DFT results

## tetragonal cesium tetraiodoaluminate (space group I-4), pH: 7
a Pourbaix diagram (r2SCAN+rVV10, with tabulated energies of ions and oxides) results
thermodynamic driving force for aqueous decomposition at pH 7 and a potential of 1.23 V: 1.46 eV/atom
fraction of atoms, not counting oxygen and hydrogen, that pass into solution or the gas phase at pH 7 and a potential of 1.23 V: 83 %
PBR based on oxygen-containing solid products (pH 7, 1.23 V): 0.2

## trigonal LuSrO2F (space group P-3m1)
DFT-r2SCAN results
electronic contribution to the dielectric constant from r2SCAN: 3.36

## trigonal EuLi2O2 (space group P-3m1)
DFT-r2SCAN results
modulus of elasticity in shear: 60.6 GPa
Young's modulus (Y): 147 GPa

## tetragonal Ga3Cu4Hf (space group P4/mmm)
DFT-r2SCAN results
crystal density: 9.50 g/cm^3
atomisation energy per atom: 3.94 eV/atom
Fermi-level density of states: 0.30 per eV per atom

## tetragonal Co4CaKAs4 (space group P4/mmm)
DFT-r2SCAN results
mean atomic volume: 18 Å^3/atom

## tetragonal GaInCdTe4 (space group I-4)
DFT-HSE06 results
calculated Eg: 1.8 eV

## monoclinic TiHfZn2N4 (space group Pm)
DFT-HSE06 results
mean atomic volume: 11 Å^3/atom

## tetragonal Fe2LaP2 (space group I4/mmm), non-spin-polarized
DFT-r2SCAN results
mean atomic volume: 16 Å^3/atom